DFT results

When wurtzite GaP (under biaxial strain of -0.75% in the (10-10) plane) is calculated with GFN1-xTB (tight binding), the volume per atom is 22 A^3/atom. In experiments on unstrained GaP (F-43m), the volume is 20.24 Å³/atom (diffraction).
We ran GGA-PBEsol on Mg2LaAs2 in P-3m1 and found that its volume per atom is 24 A^3/atom.
When Hf2Ge in I4/mcm is calculated with BEEF-vdW (remark: without LO-TO splitting), the highest Γ-point phonon frequency is 249 cm-1.
We ran LDA on HgZnSn2Bi4 in I-4 and found that its elastic modulus C33 is 56.60 GPa, its elastic modulus C44 is 21.13 GPa, its ν (Hill average) is 0.333, its longitudinal wave velocity of the polycrystalline aggregate is 2.807 km s⁻¹, its transverse elastic wave velocity in the polycrystal is 1.404 km s⁻¹ and its elastic-constant Debye temperature T_D is 144.0 K.
When B1 GaAs is calculated with HSE (remark: doubtful: it includes the strain energy of another functional's geometry), the formation energy is 0.0 eV/atom. When GaAs (F-43m) is measured, the formation enthalpy is -17 kcal/mol, or -0.369 eV/atom (298 K).
When Ba2MnZn2As2O2 in I4/mmm (under biaxial strain of +1% in the (001) plane) is calculated with GGA-PBEsol, the volume per atom is 19 A^3/atom.
We ran LDA on NaZnCl3 in R-3 (remark: without LO-TO splitting) and found that its highest Γ-point phonon frequency is 280 cm-1.
When Ta2CoAl3 in R-3m (uniaxially strained by -0.5% along [11-20]) is calculated with SevenNet-l3i5 (machine-learned potential), the strain energy per atom is 0.219 meV per atom and the applied uniaxial stress (σ > 0 for tension) is -0.963 GPa.
When NaRhTe2 in R-3m is calculated with HSE, the calculated minimum direct energy gap is 1.314 eV.
We ran LDA on Cs4IF3 in Pm-3m and found that its transverse elastic wave velocity in the polycrystal is 1.360 km s⁻¹ and its elastic-constant Debye temperature T_D is 138.3 K.
We ran r2SCAN+D3(BJ)-ATM on ZnS in P3m1 (under biaxial strain of +1% in the (10-10) plane) and found that its calculated minimum direct energy gap is 2.650 eV. When unstrained ZnS (cubic, F-43m) is measured, the band gap is 3.68 eV (298 K).
We ran evGW0@r2SCAN on tetragonal SiS2 in I-42d and found that its calculated band gap is 4.8 eV.
When bromellite (BeO) (biaxially strained by +2% in the (10-10) plane, cell otherwise fixed) is calculated with r²SCAN, the strain energy per atom is 9.334 meV per atom and the average in-plane stress (tensile positive) is 10.47 GPa.
When PtCoO2 in R-3m (+1.5% shear strain between [1-100] and [11-20]) is calculated with r²SCAN, the electron-phonon resistivity at 300 K is 3 μΩ-cm. In experiments on unstrained PtCoO2 (delafossite 3R, R-3m), the resistivity is 1.8 μΩ cm (single crystal, in the basal plane, 295 K, electrical transport).
We ran GGA-PBEsol on Ta4TiC2N3 in P3m1 and found that its transverse elastic wave velocity in the polycrystal is 3.770 km s⁻¹ and its elastic-constant Debye temperature T_D is 565.7 K.
We ran HSE on Zr3Sc3Ru2Pd4 in I4/mmm (under biaxial strain of -1.6% in the (110) plane) and found that its calculated band gap is 0.0 eV.